DFT results

According to DFT (PBEsol), CsLiCdO2 [P3m1] has a C13 of 50.12 GPa, a C33 of 112.3 GPa, a C44 of 26.57 GPa, a Hill-averaged Poisson ratio of 0.312, a longitudinal sound velocity vl (polycrystalline) of 4.029 km s⁻¹ and a S-wave velocity of the polycrystalline material of 2.108 km s⁻¹.
According to r²SCAN+D3(BJ), BiSbSe2Te [P21/m] (at p = 1 GPa) (remark: without LO-TO splitting) has a highest phonon wavenumber at q = 0 (without LO–TO splitting) of 189 cm-1. Experiment gives BiSbSe2Te (alloy, R-3m) at ambient pressure a highest zone-centre phonon of 186.6 cm⁻¹ (5 K, Raman).
According to DFT (PBEsol), ordered ScOCl0.5Br0.5 [P4mm] has a ΔEf of -2.92 eV/atom.
At the RPA@r²SCAN level, YSc2GaN4 [Pmm2] shows a ΔEf of -1.32 eV/atom.
At the DFT (PBEsol) level, Na2Hf2O5 [C2/m] (-0.75% uniaxial strain along [100]) (remark: without LO-TO splitting) shows a highest phonon wavenumber at q = 0 (without LO–TO splitting) of 808 cm-1.
At the optB88-vdW level, Nb2PtAu [P4/mmm] (remark: doubtful) shows a DOS within ~0.2 eV of EF of 0.718 states/eV per atom and a ⟨vF⟩ of 4.529 10⁵ m/s.
At the HSE06 hybrid DFT level, BaPbS2 [Pm] (in the unit cell of BaSnS2) shows a calculated band gap of 1.91 eV.
At the r²SCAN+SOC level, SrAg2InGe [Imm2] shows a calculated band gap of 0.00 eV.
At the LDA (VWN) level, TiNi2 [Fd-3m] shows a DOS within ~0.2 eV of EF of 1.389 states/eV per atom.
According to AM05, B4AsP3 [P-43m] has a linear birefringence (e-ray index minus o-ray index) of 0.000.
At the DFT (PBEsol) level, Al3PBi2 [P3m1] shows an atomic volume of 27.7 A^3/atom.
At the HSE06 hybrid DFT level, ZrSc3In2Al2 [I4mm] shows a DOS within ~0.4 eV of EF of 0.620 states/eV per atom, an arithmetic mean of the Voigt and Reuss shear moduli of 54.85 GPa, an isotropic Young's modulus in the Voigt–Reuss–Hill (VRH) scheme of 134.7 GPa, a max. Γ phonon freq. (computed cell) of 297.4 cm-1, a formation energy referenced to the P4/mmm phases of Zr2InAl and Sc2InAl of 10.91 meV/atom and a Hill-averaged Poisson ratio of 0.228.
At the vdW-DF3-opt1 level, PbWO3 [Pm-3m] shows a DOS within ~0.2 eV of EF of 0.414 states/eV per atom, an arithmetic mean of the Voigt and Reuss shear moduli of 41.51 GPa, an isotropic Young's modulus in the Voigt–Reuss–Hill (VRH) scheme of 117.0 GPa, a C11 of 349.5 GPa, a C12 of 149.8 GPa and a C44 of 20.88 GPa.
At the r2SCAN meta-GGA level, ordered Ti0.5Hf0.5S0.5Se1.5 [P3m1] (remark: doubtful: the gap is so narrow that the bands may be crossed or inverted) shows a calculated band gap of 0.05 eV.
According to DFT (PBEsol), alpha-NaFeO2-type SrHfN2 ((0001) biaxial strain, ε = +1%) has an atomic volume of 14.3 A^3/atom.
According to WC, Ta2HfB6 [P6/mmm] (in the unit cell of Ta2NbB6) has a DOS within ~0.2 eV of EF of 0.243 states/eV per atom.
At the r2SCAN meta-GGA level, FeO2 [P42nm] (uniaxial strain ε = -0.8% along [100]) shows a max. Γ phonon freq. (computed cell) of 784.1 cm-1, a max. atomic spin moment ms of 1.708 μ_B, an energy relative to the unstrained structure of 0.275 meV/atom and a uniaxial stress (tension positive) of -1.260 GPa.
At the vdW-DF3-opt2 level, CrB-type VB [Cmcm] (remark: without LO-TO splitting) shows a highest phonon wavenumber at q = 0 (without LO–TO splitting) of 780 cm-1.
At the HISS level, Nb5W3 [R32] shows a calculated band gap of 0.00 eV.
According to r2SCAN meta-GGA, TaNiGa [F-43m] (+2% biaxial strain in the (001) plane) has a calculated minimum direct energy gap of 0.410 eV.
According to DFT (PBEsol), Ag2CdGeS2Te2 [C2] has an atomic volume of 26.2 A^3/atom.
According to DFT (PBEsol), Ti4Zn [I4/mmm] has a lowest zone-centre optic mode frequency (negative when imaginary) of 111.7 cm-1.
At the DFT (PBEsol) level, InGa5BN7 [R3m] shows a ΔEf of -0.38 eV/atom.
At the r2SCAN meta-GGA level, Y3Au2Zn [P4/mmm] shows an atomic volume of 22.9 A^3/atom.
At the r2SCAN meta-GGA level, Rh3Ir [Pm-3m] (uniaxial strain ε = +3% along [001]) shows a DOS within ~0.2 eV of EF of 1.259 states/eV per atom, a ⟨vF⟩ of 5.133 10⁵ m/s, an energy relative to the unstrained structure of 13.68 meV/atom and a uniaxial stress (tension positive) of 10.54 GPa.
According to PBEsol+DMFT, Sc2NiIr [Cmmm] has a calculated band gap of 0.00 eV.
According to MACE-MPA-0 (machine-learned potential), MgCu2SiSe4 [I-42m] has a C44 of 28.08 GPa, a Hill-averaged Poisson ratio of 0.346, a longitudinal sound velocity vl (polycrystalline) of 4.378 km s⁻¹, a S-wave velocity of the polycrystalline material of 2.126 km s⁻¹ and a Debye temperature from elastic constants of 251.7 K.
At the MACE-MPA-0 (machine-learned potential) level, MgHfPtZn [F-43m] (-0.75% biaxial strain in the (001) plane) shows an energy relative to the unstrained structure of 0.865 meV/atom and a mean in-plane stress (negative in compression) of -1.064 GPa.
At the DFT (PBEsol) level, Cs2LiIrCl6 [Fm-3m] shows an incompressibility of 25 GPa.
According to HISS+SOC, AlAsSiSe [P3m1] (uniaxial strain ε = +1% along [11-20]) has a calculated minimum direct energy gap of 2.711 eV.
At the optB88-vdW level, Tl2HfBr6 [C2/m] (remark: doubtful: it includes the strain energy of another functional's geometry) shows a ΔEf of -1.52 eV/atom.
At the HSE06+D3(BJ) level, RuSe2 [C2/m] (shear strain of +3.6% between the [001] and [010] directions) shows an energy relative to the unstrained structure of 6.340 meV/atom and a stress in shear of 2.991 GPa.